DFT results

## rock-salt ZrC [Fm-3m], +2% uniaxial strain along [111], other dimensions held
GGA-PBEsol results
average DOS within approximately ±0.2 eV of the Fermi level: 0.154 states/eV per atom
mean Fermi velocity ⟨vF⟩: 5.342 10⁵ m/s
strain energy Es: 6.919 meV/atom
uniaxial stress (+ tensile, − compressive): 8.658 GPa

## titanite-type CaGe₂O₅ [C2/c, monoclinic], +1% (001) biaxial strain
r²SCAN results
lowest zone-center optical phonon frequency (negative if imaginary): 85.16 cm-1
relative permittivity εr (electronic contribution, averaged over directions): 3.542
n_avg (long-wavelength limit, mean over directions): 1.882

## 15R-ZnS, -4.5% strain along the [11̄00] axis, no transverse cell relaxation
DFT-LDA results
strain energy Es: 16.21 meV/atom
uniaxial stress (+ tensile, − compressive): -6.163 GPa

## L21 TiRu₂Al
r²SCAN results
V/N: 13.9 Å^3/atom

## vacancy-ordered double perovskite Cs₂PtI₆
MS0 results
V/N: 44.2 Å^3/atom
measured: volume = 38.59 Å³/atom (diffraction)

## B4PAsSb2 [Pmm2]
r²SCAN results
electron effective mass m*: 0.33 m_0

## BaLi₂SiTe₃Se [Cm, monoclinic]
GGA-PBEsol results
orientationally averaged effective hole mass (harmonic average): 0.510 m_0

## In₆WO₁₂ [R3̄, rhombohedral], -3% (0001) biaxial strain
HSE results
theoretical VBM–CBM gap: 3.84 eV

## Al₅P₂Sb₃ [I4̄m2, tetragonal]
optB86b-vdW results
remark: doubtful: it includes the strain energy of another functional's geometry
formation enthalpy: -0.29 eV/atom

## CsCa₄As₃ [P4/mmm, tetragonal]
r²SCAN results
theoretical VBM–CBM gap: 0.89 eV

## Hg₃MgZn₃Se₇ [P1, triclinic]
PET-OMat-S (machine-learned potential) results
V/N: 26.9 Å^3/atom

## orthorhombic CsPbBr3 [Pnma]
GGA-PBEsol results
V/N: 36.7 Å^3/atom
measured: volume = 39.66 Å³/atom (293 K, diffraction)

## CsAgH2I4 [I422]
HSE results
theoretical VBM–CBM gap: 1.92 eV

## MgZn4Al2 [C2/m]
PET-OMAD-S (machine-learned potential) results
V/N: 16.0 Å^3/atom

## AuCd-type MoPt
v2-sregTM results
average DOS within approximately ±0.2 eV of the Fermi level: 0.708 states/eV per atom
mean Fermi velocity ⟨vF⟩: 3.793 10⁵ m/s

## GaBNSb [Pmc2₁, orthorhombic]
HSE results
theoretical VBM–CBM gap: 0.00 eV

## CaF2-type PtAl₂
GW (G₀W₀@PBEsol) results
average DOS within approximately ±0.2 eV of the Fermi level: 0.389 states/eV per atom
mean Fermi velocity ⟨vF⟩: 10.07 10⁵ m/s

## W₂NiAl₃ [R3̄m, rhombohedral], -4.5% strain along the [0001] axis, no transverse cell relaxation
GGA-PBEsol results
lowest zone-center optical phonon frequency (negative if imaginary): 126.8 cm-1

## HfSnSe₄ [P2/m, monoclinic], in the unit cell of HfTiSe₄
DFT-LDA results
average DOS within approximately ±0.2 eV of the Fermi level: 0.221 states/eV per atom

## Al3BP3Sb [P3m1]
N12 results
formation enthalpy: -0.04 eV/atom

## Ti6AgGe [P-6m2], on the lattice of Ti6AgSn
r²SCAN+SOC results
remark: doubtful: the average over energy may be far from the value at the Fermi level itself, and can even change the other way
average DOS within approximately ±0.2 eV of the Fermi level: 1.116 states/eV per atom

## NiCuAl₂ [P4/mmm, tetragonal]
AM05 results
average DOS within approximately ±0.2 eV of the Fermi level: 0.237 states/eV per atom
mean Fermi velocity ⟨vF⟩: 9.101 10⁵ m/s

## Al₅P₂As₂Sb [R3m, rhombohedral], external pressure of 6 GPa
MACE-MPA-0 (machine-learned potential) results
lowest zone-center optical phonon frequency (negative if imaginary): 45.90 cm-1

## SrZnAg [P-6m2]
r²SCAN results
remark: doubtful
c-axis resistivity scaling figure of merit (ρ0λ): 17.92 10⁻¹⁶ Ω m²

## In2GaAl2N5 [R3m]
GGA-PBEsol results
lowest zone-center optical phonon frequency (negative if imaginary): 60.86 cm-1

## AlN [P4₂/mnm, tetragonal], +1% (110) biaxial strain
GGA-PBEsol results
V/N: 11.0 Å^3/atom
measured: unstrained AlN (P63mc): volume = 10.43 Å³/atom (diffraction)

## Sc₂ZrN₃ [P3̄m1, trigonal]
GGA-PBEsol results
formation enthalpy: -2.07 eV/atom

## TiPdS2 [P-6m2]
HSE results
formation enthalpy: -1.04 eV/atom

## B₅N₂P₂As [I4̄m2, tetragonal], external pressure of 2.5 GPa
r²SCAN results
V/N: 9.5 Å^3/atom

## Mg3HgS4 [Cmmm]
GGA-PBEsol results
remark: without LO-TO splitting
maximum zone-center phonon frequency (no LO-TO splitting): 318 cm-1

## SrCrF₆ [R3̄, rhombohedral]
r²SCAN results
remark: without LO-TO splitting
maximum zone-center phonon frequency (no LO-TO splitting): 618 cm-1

## ZrTa3Ge4Te4 [I4mm]
HSE12s results
average DOS within approximately ±0.4 eV of the Fermi level: 0.340 states/eV per atom